{"compound": "2H-MoTe2", "space_group": "P63/mmc", "method": "r2SCAN+rVV10, harmonic", "lowest wavenumber of the cell-doubling phonons calculated with r2SCAN (negative if imaginary) [cm^-1]": 17, "r2SCAN maximum zone-center phonon frequency without the nonanalytic correction [cm^-1]": 293, "softest optical mode frequency at the Γ point (r2SCAN, negative for an unstable mode) [cm^-1]": 24, "r²SCAN mean phonon frequency [cm^-1]": 159, "zero-point energy (r2SCAN) [meV per atom]": 29.6, "upper bound over lower bound of the lowest forbidden phonon frequency range (DFT-r2SCAN, 1 if there is none)": 1.25, "experiment": "highest zone-centre phonon = 290 cm⁻¹ (micro-Raman)"}
{"compound": "HgO₁₂Pb₃Ti₄", "space_group": "I4mm", "method": "HSE06", "calculated bandgap energy [eV]": 2.8}